Q: What does PBE give for CuGaTi$_{2}$O$_{6}$ (R3) (-0.8% uniaxial strain along [1-100])?
A: The lattice parameter a is 5.087 Å, the c lattice constant is 13.91 Å, the theoretical density is 5.163 g cm⁻³, the avg. NN distance r$_{NN}$ is 1.915 Å, the shortest bond length from Ga to its first coordination sphere is 1.965 Å and the d$_{max}$ from Ga to its first coordination shell is 2.116 Å.

Q: What does r2SCAN+rVV10 give for BaPbSn$_{2}$O$_{6}$ (P4/mmm) (+1.6% uniaxial strain along [110], other dimensions held)?
A: The total energy per atom referenced to zero strain is 3.018 meV/atom and the σ (uniaxial, tension positive) is 4.723 GPa.

Task: estimate the r2SCAN result for RuNb3O8 (R-3).
Answer: calculated E$_{g}$ 0.00 eV

Task: estimate the PBE+U result for Eu$_{2}$NdPt$_{9}$ (R$\bar{3}$m).
Answer: formation enthalpy -0.78 eV atom⁻¹

Task: estimate the HSE06 result for boron nitride (F$\bar{4}$3m) (+3% uniaxial strain along [111]).
Answer: calculated E$_{g}$^dir 9.602 eV
Experimentally, BN (hexagonal (layered), P63/mmc) has a smallest direct gap of 6.42 eV (film, 300 K, photocurrent excitation spectroscopy).

Q: What does PBEsol give for K$_{5}$AuAs$_{2}$ (P6$_{3}$/mmc) (+1.6% biaxial strain in the (10-10) plane, other dimensions held)?
A: The avg. NN distance r$_{NN}$ is 3.009 Å, the shortest bond length from As to its first coordination sphere is 2.484 Å and the d$_{max}$ from As to its first coordination shell is 2.484 Å.

Task: estimate the PBE result for BiTe (R-3m) (+0.5% biaxial strain in the (0001) plane).
Answer: ε$_{⊥}$ (normal to the (0001) plane) -0.755 %

Task: estimate the PBEsol result for lanthanum yttriate (P3m1) (at 10 GPa) (remark: without LO-TO splitting).
Answer: highest Γ-point phonon frequency 521 cm-1

Task: estimate the PBE result for Zr3Ge3N8 (R-3m).
Answer: volume per atom 12.2 A^3/atom

Q: What does r2SCAN give for Pb$_{3}$SnHf$_{2}$O$_{9}$ (P4/mmm) (remark: doubtful: it includes the strain energy of another functional's geometry)?
A: The formation enthalpy is -2.42 eV atom⁻¹.

Task: estimate the r2SCAN result for Ni$_{7}$Si$_{4}$ (P$\bar{6}$m2) (+1% biaxial strain in the (0001) plane, other dimensions held).
Answer: mean density of states in a window of roughly ±0.4 eV centred on E$_{F}$ 0.473 states/eV per atom

Q: What does PBEsol give for ordered W$_{0.5}$Mo$_{0.5}$ (Cmmm) (+1% biaxial strain in the (001) plane)?
A: The volume per atom is 15.6 A^3/atom.

Q: What does PBE give for a two-dimensional crystal of iron monoselenide (-0.8% biaxial strain in its plane) (remark: doubtful)?
A: The frequency of the lowest Γ-point optical mode (negative values denote imaginary frequencies) is 143.4 cm-1.

Task: estimate the SCAN result for ordered Sn$_{0.25}$Ge$_{0.75}$Te (Cm) (-1.2% biaxial strain in the (001) plane).
Answer: hole effective mass (harmonic mean over directions) 0.143 m_0, total energy per atom referenced to zero strain 0.869 meV/atom and mean in-plane stress σ$_{∥}$ (positive = tensile) 0.025 GPa

Task: estimate the vdW-DF-cx result for a sheet of HfMoSe4.
Answer: formation enthalpy -0.76 eV atom⁻¹

Task: estimate the PBE result for indium gallium zinc oxide (R3m) (+0.8% biaxial strain in the (0001) plane).
Answer: lattice parameter a 3.388 Å, c lattice constant 25.95 Å, theoretical density 6.063 g cm⁻³, avg. NN distance r$_{NN}$ 2.015 Å, shortest bond length from In to its first coordination sphere 2.224 Å and d$_{max}$ from In to its first coordination shell 2.230 Å
In the lab, InGaZnO4 (R-3m) shows a density of 6.1 g/cm³ (single crystal, epitaxial film, X-ray reflectivity).

Task: estimate the PBE result for orthorhombic zinc germanium dinitride (Pna2$_{1}$) (+3% shear strain between [001] and [010]).
Answer: calculated E$_{g}$^dir 1.903 eV
Experiment gives unstrained ZnGeN2 (orthorhombic, Pna21) a band gap of 3.3 eV (direct).

Task: estimate the rVV10 result for Mn2AsBr (P3m1) (under 4 GPa).
Answer: change in cell volume -13.41 %

Q: What does PBE+D3(BJ) give for TiF$_{2}$Br$_{2}$ (Cmmm) (-1% biaxial strain in the (010) plane)?
A: The lattice parameter a is 3.871 Å, the length of lattice vector b is 16.05 Å, the c lattice constant is 3.866 Å, the theoretical density is 3.396 g cm⁻³, the avg. NN distance r$_{NN}$ is 2.124 Å and the shortest bond length from Br to its first coordination sphere is 2.409 Å.

Task: estimate the PBE result for NbTi$_{3}$Si$_{2}$Ge$_{2}$ (Pm).
Answer: formation enthalpy -0.44 eV atom⁻¹

Q: What does PBEsol give for wurtzite Si$_{0.5}$Ge$_{0.5}$ (P6$_{3}$mc)?
A: The frequency of the lowest Γ-point optical mode (negative values denote imaginary frequencies) is 66.32 cm-1.

Task: estimate the LDA result for 4H-stannic sulfide (P6$_{3}$mc).
Answer: hole effective mass (harmonic mean over directions) 1.373 m_0

Task: estimate the r2SCAN result for FePtPd (P3m1) (remark: not the ground state).
Answer: mean density of states in a window of roughly ±0.2 eV centred on E$_{F}$ 0.679 states/eV per atom, average v$_{F}$ 5.049 10⁵ m/s, spin polarisation in the vicinity of the Fermi level -54.10 % and largest single-site spin moment (m$_{max}$) 3.266 μB

Task: estimate the LDA result for CsCaHfNbO$_{6}$ (F$\bar{4}$3m).
Answer: electron effective mass m* 0.48 m_0